compound & space group & case & functional & volume [Å³ per atom] & observed \\
\hline
ZrGe$_5$Ta$_2$C$_2$ & I4/mmm & - & PET-MAD-S 1.6 (machine-learned potential) & 15.8 & - \\
POF & P2$_1$ & - & PET-OMat-S+D3(BJ) (machine-learned potential) & 16.3 & - \\
MnFePt$_2$ & I-4m2 & - & TM & 13.8 & - \\
monoclinic ZrO$_2$ & P2$_1$/c & -3.6% uniaxial strain along [010] & PET-OMat-S (machine-learned potential) & 11.9 & unstrained ZrO2 (P21/c): volume = 11.88 Å³/atom (diffraction) \\
NiS & Fm-3m & - & DFT (LDA) & 12.2 & NiS (R3m): volume = 13.96 Å³/atom (diffraction) \\
AuAgIn$_4$ & P4/mmm & - & DFT-HSE06 & 24.1 & - \\
ZnSnSbP & Cc & - & B3LYP & 28.2 & - \\
KSc$_2$BiO$_6$ & R3 & at 8 GPa & DFT-PBEsol & 12.6 & - \\
Nb$_3$C$_2$ & P4/mbm & - & MACE-MPA-0 (machine-learned potential) & 12.3 & - \\
ordered Sn$_{0.125}$Si$_{0.875}$ & P3m1 & +3.6% biaxial strain in the (0001) plane & MS-B86bl & 23.3 & - \\
Y$_2$CoNiB$_2$N$_2$ & P-4m2 & - & DFT-r2SCAN & 11.2 & - \\
NaCaInF$_6$ & P3 & - & DFT-PBEsol & 11.6 & - \\
Sc3As2S & Immm & at 15 GPa & DFT-HSE06 & 17.2 & - \\
CrNi$_3$S$_4$ & P-43m & - & BEEF-vdW & 18.1 & - \\
ordered MgTe$_{0.25}$Se$_{0.75}$ & Pm-3m & -2% biaxial strain in the (111) plane & DFT-r2SCAN & 21.4 & - \\
BeZnTeS & Cm & - & DFT-r2SCAN & 20.8 & - \\
Ca2AuSi & Fm-3m & - & DFT-r2SCAN & 23.3 & - \\
L12 TiAl3 & Pm-3m & +1% uniaxial strain along [110] & DFT (LDA) & 15.0 & - \\
NaCaLaBr$_6$ & P3 & - & PET-OMat-S (machine-learned potential) & 28.8 & - \\
IrPdCuGa & F-43m & - & r2SCAN+rVV10+SOC & 13.3 & - \\
Ta$_2$W$_2$Mo & I4mm & - & EAM (force field) & 16.6 & - \\
BaSrBiTaO$_6$ & Cm & - & DFT-r2SCAN & 15.3 & - \\
SrMgO$_2$ & P4/mmm & - & r2SCAN+D3(BJ)-ATM & 13.8 & - \\
PbGe$_5$SiC & Pmm2 & - & DFT-r2SCAN & 21.1 & - \\